r2SCAN-L run on ZrMoN2 in P312, in the TiMoN2 lattice finished: D(E) averaged from about 0.4 eV below to about 0.4 eV above EF = 0.292 states/eV per atom
r2SCAN run on monoclinic ZrO2 in P21/c, at 15 GPa finished: cell volume per atom = 11 Å^3/atom [measured: ZrO2 (P21/c) at ambient pressure: volume 11.72 Å³/atom (diffraction)]
SevenNet-l3i5 (machine-learned potential) run on Sc2O2Se in P-3m1, -2% uniaxial strain along [0001] finished: E_strained − E_unstrained = 2.596 meV per atom, uniaxial tensile stress (negative in compression) = -2.773 GPa
r2SCAN+D3(BJ)-ATM run on SrAs2Se2S2 in P1 finished: effective mass of electrons = 0.35 m₀